Calculated properties

We ran DFT (r2SCAN) on the (100) surface of Hf5N4 (I4/m) (7.1 Å film) and found that its density of states within about 0.2 eV of the Fermi energy is 0.491 states/eV per atom.
When Hf substituting for Ta in Ta2Co (I4/mcm) (1 in 16) is calculated with r²SCAN+SOC, the density of states within about 0.4 eV of the Fermi energy is 0.876 states/eV per atom.
When Sn<sub>Al</sub> (site 1 of 3) in AgAl<sub>5</sub> (P4/mmm) (1 in 20) is calculated with DFT (LDA) (remark: doubtful), the density of states within about 0.4 eV of the Fermi energy is 0.349 states/eV per atom.
When CuZn<sub>3</sub>InS<sub>5</sub> (P1) is calculated with DFT (r2SCAN), the lattice parameter along the a axis is 6.320 Å, the unit cell dimension b is 6.657 Å and the c lattice constant is 10.17 Å.
We ran DFT (LDA) on neutral Va<sub>Au</sub> in CaAuCuGe<sub>2</sub> (I-4m2) (25-atom cell) and found that its density of states within about 0.4 eV of the Fermi energy is 0.383 states/eV per atom.
When a neutral Pt vacancy (next to 10 Pt and 2 Rh) in Rh2Pt7 (P-31m) (27-atom cell, Rh-rich) is calculated with OFR2 (remark: doubtful: it includes the strain energy of another functional's geometry), the ΔE<sub>f</sub> is 0.94 eV.
We ran r²SCAN+rVV10 on As substituting for Te (next to 3 Ba, 2 Ca and 1 Sr) in Ba2SrCaTe4 (P2/m) (6.25% As) and found that its calculated largest eigenvalue gap in the neighborhood of the Fermi level is 1.208 eV and its calculated energy gap between occupied and unoccupied states is 0.372 eV.
We ran hybrid DFT (HSE06) on Sn substituting for Sb (site 2 of 2) in Ga2PSb (P3m1) (1 in 8) and found that its calculated energy gap between occupied and unoccupied states is 0.000 eV.
When GaAlNP (Cm) is calculated with DFT (r2SCAN), the calculated largest eigenvalue gap in the neighborhood of the Fermi level is 0.384 eV and the calculated energy gap between occupied and unoccupied states is 0.384 eV.
When GeBiTe<sub>3</sub> (P-31m) is calculated with HSE06+D3(BJ), the calculated lowest direct bandgap is 0.825 eV and the hole eff. mass (directional harmonic avg.) is 0.446 m_0.
We ran DFT (LDA) on the HfFeGe(001) surface (P4/nmm) (12.4 Å film) and found that its density of states within about 0.2 eV of the Fermi energy is 0.410 states/eV per atom.
When BaAgF<sub>6</sub> (R-3m) is calculated with SevenNet-0 (machine-learned potential), the heat of formation is -2.00 eV atom⁻¹.
When InAl<sub>5</sub>Sb<sub>2</sub>As<sub>4</sub> (Pm) is calculated with DFT (LDA), the ΔE<sub>mix</sub> vs. Pm InAl<sub>5</sub>Sb<sub>6</sub> and Pm InAl<sub>5</sub>As<sub>6</sub> is 33.55 meV/atom.
We ran r²SCAN+D3(BJ) on the Ba<sub>2</sub>Pt<sub>2</sub>Al(10-11) surface (R-3m) (15.0 Å film) (remark: doubtful: the cells may differ in a second way, such as a distortion that only some of them made, so their differences needn't come from the stated change) and found that its work function φ is 2.85 eV.
When the KUF<sub>6</sub>(11-20) surface (R-3) (7.7 Å film) is calculated with LDA+U, the ionization potential is 9.13 eV.
We ran DFT (r2SCAN) on the Zn<sub>2</sub>OSe(110) surface (I-42d) (7.2 Å film) and found that its ionization potential is 5.89 eV.
We ran SOGGA on the (100) surface plane of orthorhombic YMn2PN (No. 63) (3.6 Å film) and found that its work function φ is 3.65 eV.
We ran optB86b-vdW on neutral S<sub>Se</sub> (site 5 of 6) in TaSn<sub>3</sub>S<sub>2</sub>Se<sub>6</sub> (P3m1) (36-atom cell, from the pure elements) (remark: doubtful: it includes the strain energy of another functional's geometry) and found that its ΔE<sub>f</sub> is -0.36 eV.
When Al<sub>2</sub>SnTe (I-42d) is calculated with hybrid DFT (HSE06), the calculated largest eigenvalue gap in the neighborhood of the Fermi level is 1.654 eV and the calculated energy gap between occupied and unoccupied states is 1.654 eV.
When neutral Va<sub>N</sub> in Ti<sub>6</sub>Ga<sub>2</sub>N (P4/mmm) (36-atom cell) is calculated with r²SCAN+SOC, the density of states within about 0.4 eV of the Fermi energy is 1.014 states/eV per atom.
When Ta<sub>Ti</sub> in B11 TiCu (1 in 16) is calculated with r²SCAN+rVV10, the density of states within about 0.4 eV of the Fermi energy is 0.537 states/eV per atom.
We ran hybrid DFT (HSE06) on neutral Mg<sub>Cu</sub> in Mg<sub>4</sub>AuCu (I422) (48-atom cell, from the pure elements) (remark: doubtful: it includes the strain energy of another functional's geometry) and found that its ΔE<sub>f</sub> is 0.76 eV.
When Ni<sub>4</sub>Cu<sub>3</sub> (I4/mmm) is calculated with MACE-MPA-0 (machine-learned potential), the single-crystal elastic constant C44 is 104.7 GPa, the Voigt-Reuss-Hill Poisson ratio ν<sub>VRH</sub> is 0.312, the longitudinal wave speed c<sub>L</sub> in a polycrystal is 5.421 km/s, the shear sound speed (polycrystalline) is 2.832 km/s and the Debye characteristic temperature from elastic data is 419.4 K.
When the BiSO(100) surface (I4/mmm) (3.9 Å film) is calculated with SOGGA, the ionization potential is 5.14 eV.
We ran DFT-PBEsol on neutral Ir<sub>Mo</sub> in MoIr<sub>2</sub>Co (I4/mmm) (32-atom cell) and found that its density of states within about 0.4 eV of the Fermi energy is 1.006 states/eV per atom, its spin polarization near the Fermi level is -10.70 %, its net magnetic moment of the simulation cell (spin only) is 9.309 μB and its highest spin magnetic moment among all atomic sites is 1.181 μB.
We ran DFT-PBEsol on Ag<sub>6</sub>InAu (P4/mmm) and found that its atomic volume is 17.2 Å^3/atom.
When Li<sub>Pb</sub> (site 2 of 3) in Pb<sub>3</sub>TiO<sub>5</sub> (P2<sub>1</sub>) (1 in 12) is calculated with r²SCAN+rVV10, the net magnetic moment of the simulation cell (spin only) is 1 μB.
We ran WC on Cr3Si-type Mo<sub>3</sub>Si and found that its heat of formation is -0.34 eV atom⁻¹. In the lab, it shows a formation enthalpy of -118.4 kJ/mol (298 K, thermochemical tables).
When Al<sub>Ga</sub> (12-fold site) in AgGa<sub>6</sub> (P4/mmm) (1 in 24) is calculated with DFT (r2SCAN), the lattice parameter along the a axis is 3.977 Å, the c lattice constant is 8.054 Å, the average bond length at the dopant site (12 nearest neighbors) is 2.860 Å and the change in average atomic volume is -0.290 %.
We ran DFT (LDA) on the rocksalt CeO(001) surface (9.8 Å film) (remark: doubtful: it includes the strain energy of another functional's geometry) and found that its surface energy is 1.44 J/m2.
We ran DFT (r2SCAN) on the Nb<sub>2</sub>CSi(11-20) surface (P6<sub>3</sub>/mmc) (8.0 Å film) and found that its surface energy is 2.51 J/m2.
When Sc<sub>6</sub>Pd<sub>2</sub>Ga<sub>3</sub>Sn (I4mm) is calculated with DFT (r2SCAN), the bulk modulus B is 87 GPa.